{"compound": "ZrCl3", "space_group": "P63/mcm", "method": "r²SCANh", "E_f [eV/atom]": -2.08, "measured": "ZrCl3 (phase not stated): formation enthalpy = -179 kcal/mol (single crystal, 298.15 K)"}
{"compound": "Bi4Pb7Se13", "space_group": "C2/m, No. 12", "method": "DFT-PBEsol", "E_f [eV/atom]": -0.45}
{"compound": "InBiBa2S5", "space_group": "Cmc21, No. 36", "system": "geometry optimized at the r²SCAN+rVV10 level", "method": "G0W0 from r²SCAN", "calculated E_g [eV]": 2.63, "measured": "band gap = 1.55 eV"}
{"compound": "β-AlK3F6", "method": "revPBE+D3", "E_f [eV/atom]": -3.17, "measured": "AlK3F6 (I41/a): formation enthalpy = -3358.1 kJ/mol"}
{"compound": "thiospinel V2CuS4", "method": "LAK", "E_f [eV/atom]": -1.00}
{"compound": "CaAl4O7", "space_group": "C2/c", "method": "DFT-PBE", "E_f [eV/atom]": -3.03, "measured": "formation enthalpy = -4023 kJ/mol (monoclinic)"}
{"compound": "hexagonal close-packed Zr", "method": "optB86b-vdW", "V/N [Å3/atom]": 22.8, "measured": "volume = 23.28 Å³/atom (diffraction)"}
{"compound": "palmierite-type Sr3P2O8", "method": "PBEsol, at 300 K with vibrations, on the crystal relaxed again in that", "V/N [Å3/atom]": 12.9, "measured": "volume = 12.76 Å³/atom (300 K, diffraction)"}